DFT results

formula & space group & case & functional & volume per atom [A^3/atom] & measured \\
\hline
cubic antiperovskite SnBa3O & - & - & MACE-MPA-0 (machine-learned potential) & 33.2 & volume = 32.34 Å³/atom (diffraction) \\
CuFrS & No. 63 & - & r²SCAN & 35.3 & - \\
PbBrI & No. 166 & +2% biaxial strain in the (0001) plane & HSE06+D3 & 41.3 & - \\
Y3PSe2 & No. 164 & - & PET-OMat-S (machine-learned potential) & 23.6 & - \\
Sr2SCl2 & No. 166 & - & r2SCAN+D3(BJ) & 29.6 & - \\
TaHf3As & No. 221 & - & vdW-DF & 24.0 & - \\
TiWGeSi3 & C2 & - & PET-OMat-S (machine-learned potential) & 14.3 & - \\
Ca3SSe2 & P-3m1 & at 1 GPa & MS2 & 24.7 & - \\